DFT results

orthorhombic Li2MgSiS4 (space group Pmn21, no. 31) was studied in HSE06, where its computed smallest direct band-gap energy Eg,dir equals 4.49 eV and its computed SOC-corrected band gap equals 4.49 eV.

Within HSE06, monoclinic MoO3 (space group Pc, no. 7) is found to have a computed smallest direct band-gap energy Eg,dir of 2.39 eV and a computed SOC-corrected band gap of 2.39 eV. Experimentally, MoO3 (orthorhombic alpha-MoO3, Pnma) has a smallest direct gap of 3.2 eV (nanostructure, diffuse reflectance spectroscopy) and a band gap of 3.2 eV.

trigonal Tl2Ni3PtSe6 (space group P-3m1, no. 164) was studied in HSE06, where its computed smallest direct band-gap energy Eg,dir equals 1.34 eV, its computed SOC-corrected band gap equals 0.87 eV and its computed direct gap Eg,dir with spin-orbit coupling included equals 1.31 eV.

SrMnBr4 (space group Cccm) was studied in HSE06, where its computed smallest direct band-gap energy Eg,dir equals 4.61 eV.

Within HSE06, SrAg2PdF6 (space group P21/c) is found to have a computed smallest direct band-gap energy Eg,dir of 3.22 eV and a computed SOC-corrected band gap of 3.11 eV.

Within GW (G0W0@r²SCAN), Li2RuF6 (space group P42/mnm) is found to have a computed smallest direct band-gap energy Eg,dir of 4.00 eV, a quasi-particle pole strength at the valence band top of 0.78 and a quasi-particle pole strength at the conduction band bottom of 0.77.

rhombohedral CdIn4As4S (space group R3m, no. 160) was studied in HSE06, where its computed smallest direct band-gap energy Eg,dir equals 0.47 eV, its computed SOC-corrected band gap equals 0.35 eV and its computed direct gap Eg,dir with spin-orbit coupling included equals 0.35 eV.

trigonal Bi2Sn2S5 (space group P-3m1, no. 164) was studied in HSE06, where its computed smallest direct band-gap energy Eg,dir equals 0.81 eV, its computed SOC-corrected band gap equals 0.31 eV and its computed direct gap Eg,dir with spin-orbit coupling included equals 0.49 eV.

cubic Tb2Ti2O7 (space group Fd-3m, no. 227) was studied in HSE06 (remark: 4f levels left out), where its computed smallest direct band-gap energy Eg,dir equals 4.50 eV.

Within HSE06, Cs2AgTaS4 (space group Fddd) is found to have a computed smallest direct band-gap energy Eg,dir of 3.64 eV, a computed SOC-corrected band gap of 3.47 eV and a computed direct gap Eg,dir with spin-orbit coupling included of 3.62 eV.

CaPdTe (space group P63mc) was studied in HSE06, where its computed smallest direct band-gap energy Eg,dir equals 0.23 eV, its computed SOC-corrected band gap equals 0.12 eV and its computed direct gap Eg,dir with spin-orbit coupling included equals 0.12 eV.

orthorhombic BaPrCuTe3 (space group Cmcm, no. 63) was studied in HSE06 (remark: 4f levels left out), where its computed smallest direct band-gap energy Eg,dir equals 1.42 eV, its computed SOC-corrected band gap equals 0.92 eV and its computed direct gap Eg,dir with spin-orbit coupling included equals 1.28 eV.